Calculated properties

Task: estimate the LDA result for YScN2 (R-3m).
Answer: atomic volume 12.4 Å³/atom

Task: estimate the r2SCAN result for orthorhombic VTiSi<sub>2</sub> (Pmmm, no. 47).
Answer: atomic volume 13.6 Å³/atom

Q: What does PBEsol give for AuAg2Bi (P-6m2)?
A: The atomic volume is 20.4 Å³/atom.

Q: What does rigid-ion Morse (force field) give for trigonal Zn<sub>3</sub>MgO<sub>4</sub> (P3m1, no. 156) (-1.6% biaxial strain in the (0001) plane)?
A: The atomic volume is 11.6 Å³/atom.

Task: estimate the PET-OMat-S (machine-learned potential) result for monoclinic W<sub>5</sub>TiN<sub>6</sub> (C2/m, no. 12).
Answer: atomic volume 10.8 Å³/atom

Task: estimate the LDA result for ZrI4 (P2/c).
Answer: atomic volume 38.1 Å³/atom

Q: What does SevenNet-0+D3(BJ) (machine-learned potential) give for triclinic Mg<sub>4</sub>Ge<sub>2</sub>SnSiN<sub>8</sub> (P1, no. 1)?
A: The atomic volume is 12.0 Å³/atom.

Q: What does PBEsol give for cubic FeCo (Pm-3m, no. 221) (at 6 GPa)?
A: The atomic volume is 10.7 Å³/atom.
Experimentally, FeCo (Pm-3m) at ambient pressure has a volume of 11.66 Å³/atom (diffraction).

Task: estimate the PET-OMat-S (machine-learned potential) result for orthorhombic SnSi<sub>2</sub>O<sub>6</sub> (C222, no. 21) (+3% uniaxial strain along [010]).
Answer: atomic volume 16.7 Å³/atom

Q: What does PBE give for monoclinic SnCuAg<sub>2</sub> (Pm, no. 6)?
A: The atomic volume is 18.0 Å³/atom.

Q: What does SevenNet-l3i5+D3(BJ) (machine-learned potential) give for cubic indium(III) arsenide (F-43m, no. 216)?
A: The atomic volume is 28.6 Å³/atom.
In experiments on InAs (F-43m), the volume is 27.79 Å³/atom (diffraction).

Task: estimate the MACE-MPA-0 (machine-learned potential) result for trigonal Pd<sub>3</sub>Ag<sub>2</sub>Au<sub>4</sub>Sb<sub>3</sub> (P3m1, no. 156).
Answer: atomic volume 23.1 Å³/atom